Ag3Ti2Hf (No. 123), on the lattice of HfTi2Zn3 / N12-SX / maximum site-projected spin moment 0.851 μ_B
NbSc2B6 (No. 191) / HSE06 (remark: doubtful: it includes the strain energy of another functional's geometry) / heat of formation -0.99 eV per atom
SnHfO4 (No. 30) / LDA (remark: doubtful: it includes the strain energy of another functional's geometry) / heat of formation -3.00 eV per atom
Sn3Ge4C (No. 156), +2% uniaxial strain along [0001] / PBEsol / wavenumber of the lowest-lying optical phonon at the Brillouin zone centre (negative if imaginary) 34.79 cm-1
Mn3FeB2 (No. 42) / PBEsol / Debye temperature (elastic) 738.8 K
WCd2MgO6 (No. 146) / r²SCAN / heat of formation -2.07 eV per atom
Pt2ZrMgSr (No. 119) / r²SCAN+rVV10 (remark: doubtful: it includes the strain energy of another functional's geometry) / heat of formation -0.86 eV per atom
Ru2La2GeSi (No. 99) / LDA / mean atomic volume 20.6 Å³ per atom
Ni4PtMn (No. 65), -1.5% uniaxial strain along [100] / HSE12s / N(E) within ~0.2 eV of E_F 0.235 states/eV per atom / near-E_F spin polarization -27.31 % / maximum site-projected spin moment 4.453 μ_B / strain energy per atom 0.740 meV/atom / σ (uniaxial, tension positive) -1.056 GPa
MoNbTi3Ge3 (No. 99) / r²SCAN / heat of formation -0.27 eV per atom
Ba4P2ClBr (No. 10) / PBEsol (remark: doubtful) / effective mass of electrons 0.45 m₀
CsK2OBr (No. 123) / PBEsol / mean atomic volume 31.3 Å³ per atom
ScGe2SbSe2S3 (Cm) / HSE06 / maximum phonon frequency at Γ (simulation cell) 318.9 cm-1
V2LuLaO8 (No. 119), on the lattice of LuInV2O8 / r²SCAN / wavenumber of the lowest-lying optical phonon at the Brillouin zone centre (negative if imaginary) -132.2 cm-1
In2O3 (R3m) / r²SCAN (remark: without LO-TO splitting) / highest optical phonon frequency at Γ 612 cm-1; vs experimental value: In2O3 (Ia-3): highest zone-centre phonon = 636 cm⁻¹ (at 10 K, by Raman spectroscopy, on a single crystal)
Fr2AsCl5 (No. 107), -0.75% biaxial strain in the (001) plane / r²SCAN+SOC / mean atomic volume 36.6 Å³ per atom
WC-type ZrSe / PET-OMat-S (machine-learned potential) / mean atomic volume 20.2 Å³ per atom
CsReCl6 (R-3) / PBEsol / heat of formation -1.07 eV per atom
Bi4Sb2S3 (No. 164) / TM / computed band gap E_g 0.50 eV
TaCu5 (Cmmm) / r²SCAN / N(E) within ~0.2 eV of E_F 0.550 states/eV per atom
Pd2NiIn4 (R-3m), on the lattice of Pd2NiSn4 / r²SCAN / wavenumber of the lowest-lying optical phonon at the Brillouin zone centre (negative if imaginary) 71.76 cm-1
Ga5InP4As2 (No. 156) / PBEsol / heat of formation -0.32 eV per atom
Ca2SrBaSb2O (No. 107), -3.6% biaxial strain in the (001) plane / HSE06 / strain perpendicular to the (001) plane 3.129 %
In2La2SiGe3 (No. 156) / PBEsol / N(E) within ~0.4 eV of E_F 0.373 states/eV per atom / VRH shear modulus G 29.69 GPa / VRH-averaged elastic modulus E 77.65 GPa / maximum phonon frequency at Γ (simulation cell) 239.7 cm-1 / enthalpy of mixing ΔH_mix from the P-3m1 end members LaInSi2 and LaInGe2 -6.981 meV/atom / Hill-averaged Poisson ratio 0.308